DFT results

Calculations on NbTi3Ge2 (space group I4mm) with optB88-vdW yield a V/N of 16.5 Å³ per atom.

When Ti3Al (P63/mmc) is measured, the shear modulus is 59 GPa, the Young's modulus is 145 GPa (polycrystal, 298 K, stoichiometric binary), the C11 is 183.2 GPa (single crystal, rectangular parallelepiped resonance), the C12 is 89 GPa (single crystal, rectangular parallelepiped resonance), the C13 is 62.6 GPa (single crystal, rectangular parallelepiped resonance) and the C33 is 218.7 GPa. With r2SCAN meta-GGA, we obtain for Ti3Al (space group P63/mmc) a Hill shear modulus of 63.15 GPa, a Young's modulus (Voigt–Reuss–Hill average) of 161.5 GPa, a C11 of 197.4 GPa, a C12 of 94.09 GPa, a C13 of 66.65 GPa and a C33 of 245.2 GPa.

With PET-OMAD-S (machine-learned potential), we obtain for YCuS2 (yttrium copper sulfide) (space group No. 156) (at the lattice parameters of YCuSe2) (remark: without LO-TO splitting) a highest-frequency Γ mode without LO–TO splitting of 275 cm⁻¹.

With MACE-MPA-0 (machine-learned potential), we obtain for Ba3Ag2Cd2As4 (space group P-3m1) (on the lattice of Ba3Au2Cd2As4) a lowest optical phonon frequency at Γ (imaginary shown as negative) of 34.23 cm⁻¹.

Calculations on Rb2BiSbO4 (space group No. 5) (uniaxial [100] strain of +3%) with r2SCAN meta-GGA (remark: without LO-TO splitting) yield a highest-frequency Γ mode without LO–TO splitting of 609 cm⁻¹.

Calculations on GdGa3O6 (space group R3) with PBEsol+SOC yield a magnetic moment per atom of 0.70 Bohr magnetons per atom.

With r2SCAN meta-GGA, we obtain for CsRbH2Se2 (space group No. 6) a lattice parameter a of 4.817 Å, a lattice parameter b of 5.552 Å, a unit cell dimension c of 7.354 Å, a theoretical density of 3.265 g/cm^3, a mean nearest-neighbor separation of 2.063 Å and an angle β between the conventional lattice vectors a and c of 102.0 °.

Calculations on GaBP2 (space group No. 160) (+3% biaxial (0001) strain at constant perpendicular cell length) with r²SCAN50 yield a computed band-gap energy of 3.62 eV.

With HSE06+D3(BJ), we obtain for HfSn2Se6 (hafnium tin selenide) (space group No. 148) (pressurized to 2 GPa) (remark: without LO-TO splitting) a highest-frequency Γ mode without LO–TO splitting of 256 cm⁻¹.

With DFT (PBEsol), we obtain for Ni3WB4 (nickel tungsten boride) (space group No. 8) a formation energy of -0.23 eV per atom.

With r²SCAN+D3(BJ), we obtain for K2LaYO4 (space group P2/m) (+3.38% shear strain between [010] and [001]) a strain energy of 2.131 meV atom⁻¹ and a shear stress component of 1.182 GPa.

With r²SCAN-L, we obtain for Zn2Sb2O7 (space group No. 12) a me* of 0.28 m_0.

Calculations on antiperovskite Mg3NBi (pressurized to 15 GPa) with DFT (PBEsol) yield a lowest optical phonon frequency at Γ (imaginary shown as negative) of 176.3 cm⁻¹, a κl,avg (300 K) of 12.06 W/m·K and a lattice thermal conductivity (κxx + κyy + κzz)/3 at 300 K with one isotope per element of 12.56 W/m·K.

With LAK, we obtain for SnSi7 (space group Pmm2) a computed minimum direct band gap of 0.916 eV.

With GFN1-xTB (tight binding), we obtain for Be5Se2Te3 (space group No. 119) a Hill shear modulus of 60.85 GPa, a Young's modulus (Voigt–Reuss–Hill average) of 147.8 GPa, a C11 of 177.9 GPa, a C12 of 23.41 GPa, a C13 of 57.96 GPa and a C33 of 142.7 GPa.

Calculations on InAsO4 (space group Cmcm) with MS-PBEl yield a V/N of 13.7 Å³ per atom.

With DFT (PBEsol), we obtain for Cs2LiAg3Cl4I2 (space group No. 1) a formation energy of -1.16 eV per atom.

With PET-OMat-S+D3(BJ) (machine-learned potential), we obtain for Sc2SbAsO6 (space group No. 160) (+1.6% biaxial (10-10) strain at constant perpendicular cell length) (remark: without LO-TO splitting) a highest-frequency Γ mode without LO–TO splitting of 721 cm⁻¹.

With DFT (PBEsol), we obtain for Sn4GeS5 (space group No. 166) a V/N of 22.7 Å³ per atom.

Calculations on ilmenite-type ZnSnO3 (space group R-3) (+1.2% uniaxial strain along [0001]) with r2SCAN meta-GGA (remark: without LO-TO splitting) yield a highest-frequency Γ mode without LO–TO splitting of 629 cm⁻¹.

With HSE06 hybrid DFT, we obtain for PtNiGe2Si2 (space group R-3m) (remark: without LO-TO splitting) a highest-frequency Γ mode without LO–TO splitting of 306 cm⁻¹.

With DFT (PBEsol), we obtain for CsY2TlTe4 (cesium yttrium thallium telluride) (space group No. 187) a Debye temperature (elastic) of 175.5 K.

Calculations on ZnYScAl (space group F-43m) with DFT (PBEsol) yield an incompressibility of 74 GPa.

With DFT (PBEsol), we obtain for Pb2CaBiBr2Cl (space group No. 123) a C33 of 73.62 GPa, a C44 of 7.76 GPa, a Poisson's ratio from the Hill-averaged bulk and shear moduli of 0.342, a polycrystalline P-wave velocity of 2.854 km/s, a speed of sound (shear waves, polycrystal) of 1.398 km/s and a Debye temperature (elastic) of 144.4 K.